crystal  space group  system  method  result  expt.
monoclinic HfTa₄C₅  C2/m, monoclinic  -1.6% [010] uniaxial strain  GGA-PBEsol  lattice constant a 10.54 Å; lattice constant b 3.110 Å; lattice constant c 7.782 Å; density 14.42 g/cm³; mean distance to the nearest neighbour 2.217 Å; shortest distance from Hf to its first shell of neighbours 2.255 Å  -
trigonal Pb₃Si₃C₄Ge₂  P3m1, trigonal  -1% [11̄00] uniaxial strain  rev-vdW-DF2  lattice constant a 3.388 Å; lattice constant c 21.21 Å; density 7.031 g/cm³; mean distance to the nearest neighbour 2.149 Å; shortest distance from Si to its first shell of neighbours 1.876 Å; longest distance from Si to its first shell of neighbours 2.458 Å  -
monoclinic W₂MoSi₆  C2/m, monoclinic  (010) in-plane biaxial strain of +0.5%  r²SCAN  lattice constant a 8.485 Å; lattice constant b 3.199 Å; lattice constant c 9.680 Å; density 8.639 g/cm³; mean distance to the nearest neighbour 2.596 Å; shortest distance from Si to its first shell of neighbours 2.586 Å  -
monoclinic AlPO₄  P2₁, monoclinic  (010) in-plane biaxial strain of +3%  GGA-PBE  lattice constant a 5.239 Å; lattice constant b 8.490 Å; lattice constant c 5.317 Å; density 1.967 g/cm³; mean distance to the nearest neighbour 1.572 Å; shortest distance from Al to its first shell of neighbours 1.744 Å  unstrained AlPO4 (P3121): density = 2.57 g/cm³ (printed as specific gravity)
spinel ZnFe₂O₄  Fd3̄m, cubic  FM ordering  GGA-PBEsol  lattice constant a 8.319 Å; density 5.563 g/cm³; mean distance to the nearest neighbour 1.966 Å  ZnFe2O4 (Fd-3m): density = 5.34 g/cm³; ZnFe2O4 (spinel, Fd-3m): a = 8.44 Å (298 K, furnace reacted at 800 C, slightly off stoichiometry, about 5% unreacted oxides, powder X-ray diffraction)
NiInF5  Cmcm  -  PBE+U  lattice constant a 3.889 Å; lattice constant b 10.43 Å; lattice constant c 10.27 Å  -
theta-Al₂O₃  -  (001) in-plane biaxial strain of +1.5%  GGA-PBE  lattice constant a 12.11 Å; lattice constant b 2.984 Å; lattice constant c 5.634 Å; density 3.433 g/cm³; mean distance to the nearest neighbour 1.809 Å; shortest distance from Al to its first shell of neighbours 1.772 Å  Al2O3 (C2/m): a = 11.854, b = 2.904, c = 5.622 Å (neutron powder diffraction, on the paper's own axes); unstrained Al2O3 (θ, C2/m): density = 3600 kg/m³ (approximate value)
orthorhombic ordered Ge₀.₂₅Si₀.₇₅O₂  Fmm2, orthorhombic  -  r²SCAN  lattice constant a 5.317 Å; lattice constant b 12.73 Å; lattice constant c 12.99 Å; density 2.152 g/cm³; mean distance to the nearest neighbour 1.613 Å  -
rhombohedral Li₂HfWO₆  R3, rhombohedral  -  GGA-PBE  lattice constant a 5.211 Å; lattice constant c 13.96 Å; density 7.168 g/cm³; mean distance to the nearest neighbour 1.966 Å  -
trigonal Hf₃TaNb₂C₆  P3̄m1, trigonal  (112̄0) in-plane biaxial strain of +1.2%  GGA-PBE  lattice constant a 3.245 Å; lattice constant c 16.03 Å; density 11.17 g/cm³; mean distance to the nearest neighbour 2.271 Å; shortest distance from C to its first shell of neighbours 2.254 Å; longest distance from C to its first shell of neighbours 2.347 Å  -
orthorhombic BaSrTi₂O₆  Amm2, orthorhombic  -  GGA-PBEsol  lattice constant a 7.862 Å; lattice constant b 5.589 Å; lattice constant c 5.599 Å; density 5.625 g/cm³; mean distance to the nearest neighbour 2.074 Å  -
rhombohedral Nd₃Fe₂CoAl₆  R3̄m, rhombohedral  -  GGA-PBE  lattice constant a 5.533 Å; lattice constant c 25.25 Å  -
rocksalt GeSe  Fm3̄m, cubic  -  GGA-PBEsol  lattice constant a 5.559 Å; density 5.861 g/cm³; mean distance to the nearest neighbour 2.780 Å  a = 5.73 Å (high-temperature cubic B1); GeSe (orthorhombic, Pnma): density = 5.6 g/cm³ (298 K)
SrHfP2  R-3m  at 0.5 GPa  GGA-PBEsol  lattice constant a 3.843 Å; lattice constant c 20.39 Å; density 6.268 g/cm³; mean distance to the nearest neighbour 2.721 Å; shortest distance from Hf to its first shell of neighbours 2.639 Å; longest distance from Hf to its first shell of neighbours 2.639 Å  -
L12 Ni₃Pt  -  -  GGA-PBE  lattice constant a 3.654 Å; density 12.63 g/cm³; mean distance to the nearest neighbour 2.584 Å; shortest distance from Ni to its first shell of neighbours 2.584 Å; longest distance from Ni to its first shell of neighbours 2.584 Å  a = 3.65 Å (L1_2)
monoclinic Sr₂InTaO₆  C2/m, monoclinic  (100) in-plane biaxial strain of +1%  GGA-PBE  lattice constant a 10.00 Å; lattice constant b 5.862 Å; lattice constant c 5.890 Å; density 6.723 g/cm³; mean distance to the nearest neighbour 2.129 Å; shortest distance from Sr to its first shell of neighbours 2.534 Å  -
hexagonal ordered K₀.₅Li₀.₅Se  P6₃/mmc, hexagonal  -  GGA-PBEsol  lattice constant a 4.880 Å; lattice constant c 9.914 Å; density 3.314 g/cm³; mean distance to the nearest neighbour 2.781 Å  -
monoclinic Fe₃Co₂  C2/m, monoclinic  (010) in-plane biaxial strain of +1%  GGA-PBE  lattice constant a 9.074 Å; lattice constant b 2.802 Å; lattice constant c 6.409 Å; density 8.180 g/cm³; mean distance to the nearest neighbour 2.458 Å; shortest distance from Co to its first shell of neighbours 2.457 Å  -
Co2NiSi6  Immm  at 10 GPa  GGA-PBE  lattice constant a 3.734 Å; lattice constant b 5.283 Å; lattice constant c 11.19 Å; density 5.189 g/cm³; mean distance to the nearest neighbour 2.278 Å; shortest distance from Ni to its first shell of neighbours 2.296 Å  -
monoclinic TaSbO₅  Pm, monoclinic  (001) in-plane biaxial strain of -4.5%  GGA-PBEsol  lattice constant a 3.693 Å; lattice constant b 3.662 Å; lattice constant c 6.687 Å; density 7.198 g/cm³; mean distance to the nearest neighbour 1.904 Å; shortest distance from Ta to its first shell of neighbours 1.902 Å  -
monoclinic In₂GaAlN₄  Cm, monoclinic  (001) in-plane biaxial strain of -1%  GGA-PBE  lattice constant a 12.25 Å; lattice constant b 3.327 Å; lattice constant c 5.889 Å; density 5.957 g/cm³; mean distance to the nearest neighbour 1.986 Å; shortest distance from Al to its first shell of neighbours 1.887 Å  -
trigonal RuCo₂Si₆  P3̄m1, trigonal  -  GGA-PBE  lattice constant a 3.804 Å; lattice constant c 9.738 Å; density 5.271 g/cm³; mean distance to the nearest neighbour 2.307 Å; shortest distance from Si to its first shell of neighbours 2.254 Å; longest distance from Si to its first shell of neighbours 2.692 Å  -
tetragonal ordered Hf₀.₅Ti₀.₅O₂  I4̄m2, tetragonal  -  GGA-PBEsol  lattice constant a 3.894 Å; lattice constant c 10.05 Å; density 6.327 g/cm³; mean distance to the nearest neighbour 1.981 Å  Hf0.5Ti0.5O2 (Pbcn): density = 7.21 g/cm³
VO  R-3m  -1% uniaxial strain along [0001]  GGA-PBE  lattice constant a 3.190 Å; lattice constant c 6.529 Å; density 5.795 g/cm³; mean distance to the nearest neighbour 2.139 Å; shortest distance from O to its first shell of neighbours 2.139 Å; longest distance from O to its first shell of neighbours 2.139 Å  unstrained VO (Fm-3m): density = 5.76 g/cm³ (288 to 298 K)